Calculated properties

compound	space group	system	method	computed direct gap E_g,dir [eV]	experiment
HfZrO4	Pc	-	GW (G0W0@PBE)	5.404	-
lithium calcium orthosilicate (Li2CaSiO4)	I-42m	under 2.5 GPa	HSE06@PBE	7.920	-
Ca3SbN	Pm-3m	+1% uniaxial strain along [110]	GW (G0W0@PBE)	0.810	-
4H-elemental silicon	-	-	PBE0	2.728	Si (Fd-3m): smallest direct gap = 3.4 eV (298 K, at Γ)
Ag3SnP7	P21/m	-	SCAN	0.855	-
GeSb2S4	-	two-dimensional structure	hybrid DFT (HSE06)	0.646	-
MgZn5S6	Cm	-	HSE06@PBE	3.316	-
Rb3NbO8	I-42m	-	DFT (r2SCAN)	3.512	-
Sc3GaN4	P3m1	on the lattice of In3GaN4	DFT (r2SCAN)	2.638	-
MgZnO2	R3m	-	HSE06@PBE	3.473	MgZnO2 (alloy, P63mc): band gap = 4.5 eV (film)
CdZn3Se4	Pmm2	+3.6% biaxial strain in the (100) plane	PBE+D3	0.479	CdZn3Se4 (alloy, F-43m): band gap = 2.46 eV (film, 15 K, photoluminescence)
InAl2P3	P3m1	uniaxial [1-100] strain of -1%	AM05	1.805	-
As4S3Se3	-	two-dimensional structure, in-plane strain: +1%, biaxial	GLLB-SC	1.743	-
SnGe3Si2N8	Imm2	biaxially strained by +1% in the (001) plane	HSE06@PBE	3.353	-
TiRuO3	Cc	-	GW (G0W0@PBE)	1.404	-
yttrium orthotantalate (YTaO4)	P-4m2	-	r2SCAN0	5.389	YTaO4 (C2/c): optical gap = 5.0 eV (single crystal, absorption edge from Tauc plots of polarized transmittance)
silver(I) nitrite (AgNO2)	Imm2	-	GW (G0W0@PBE)	3.635	-
half-Heusler TaFeSb	-	uniaxial [110] strain of -3%	GW (G0W0@PBE)	0.987	-
Cu2TaNbO6	R3	under 6 GPa	GLLB-SC	2.292	-
Cd4ZnHgTe6	Pm	-	r2SCAN+D3(BJ)	0.880	-
Zn2As3I	C2/c	-	HSE06@PBE	1.860	-
GeSi3	R3m	biaxially strained by +2% in the (0001) plane	DFT-PBEsol	0.593	-
aluminum orthoniobate (AlNbO4)	Imm2	biaxially strained by +2% in the (001) plane	DFT-PBEsol	3.667	-
AgAlO2	R3m	at 4.5 GPa	GW (G0W0@PBE)	2.953	-